Calculated properties

At the r2SCAN level, O3-VNaO2 ((001) plane strained biaxially by +3%, remaining dimensions unchanged) (remark: not the ground state) shows a largest spin moment on one atom of 1.859 μB. In the lab, unstrained VNaO2 (C2/m) shows an ordered moment of 0.98 μB (powder, for V).